Computed values

tetragonal BaO2STi [P4/mmm, No. 123], pressure: 2.5 GPa / GGA-PBEsol / average volume per atom 16 Å^3/atom
Sn2Ge7Si [R3m] / MACE-MPA-0 (machine-learned potential) / E_form 0.0 eV per atom
monoclinic GeN4Sn2 [P2_1/m, No. 11] / LDA / calculated minimum direct energy gap 0.714 eV
orthorhombic Ir3O8Ti [Cmmm, No. 65], uniaxially strained by +2% along [001] / SCAN / calculated band gap Eg 0.0 eV
trigonal Co2Ge6Ni [P-3m1, No. 164] / PET-OMat-S (machine-learned potential) / minimum optical phonon frequency ω_min at the Γ point (imaginary modes negative) 63.95 cm^-1
Ni3Pd3Sb2 [I-4m2] / MACE-MPA-0 (machine-learned potential) / Voigt–Reuss–Hill shear modulus 43.18 GPa / Young's modulus (Voigt–Reuss–Hill average) 117.6 GPa / second-order elastic constant C11 189.6 GPa / second-order elastic constant C12 111.8 GPa / second-order elastic constant C13 122.3 GPa / second-order elastic constant C33 179.0 GPa
monoclinic Si8V3Zr [Cm, No. 8] / SevenNet-l3i5 (machine-learned potential) (remark: without LO-TO splitting) / highest optical phonon frequency at Γ 483 cm^-1
orthorhombic ordered Sn0.5Si0.5O2 [Cmmm, No. 65] / rigid-ion Morse (force field) (remark: without LO-TO splitting) / highest optical phonon frequency at Γ 939 cm^-1
tetragonal Ge2NiPtTi2 [P-4m2, No. 115] / r²SCAN / average volume per atom 16 Å^3/atom
trigonal F6Na2V [P-31m, No. 162] / BLYP (remark: doubtful: it includes the strain energy of another functional's geometry) / energy per atom referenced to the P-3m1 structure -61.62 meV/atom
B1 PbSe, uniaxially strained by -2% along [111] / mBJ / calculated minimum direct energy gap 0.979 eV [observed: unstrained PbSe (rocksalt, Fm-3m): smallest direct gap = 0.29 eV (300 K)]
orthorhombic InLaPtSi2 [Pmm2, No. 25] / GGA-PBE / DOS at the Fermi level 0.376 states/eV per atom
orthorhombic Cu5Ir3 [Cmm2, No. 35] / PW91 / density of states within about 0.2 eV of the Fermi energy 0.694 states/eV per atom
orthorhombic ordered Zr0.5Ti0.5Si [Pmc2_1, No. 26], uniaxially strained by -2% along [100] / LDA / average volume per atom 16 Å^3/atom
orthorhombic ordered W0.25Mo0.75S2 [Pmm2, No. 25], +1.5% biaxial strain parallel to (010) / MACE-MPA-0+D3(BJ) (machine-learned potential) / average volume per atom 18 Å^3/atom
hexagonal Ge2Ta [P6_222, No. 180] / GGA-PBEsol / average volume per atom 16 Å^3/atom [observed: volume = 15.79 Å³/atom (diffraction)]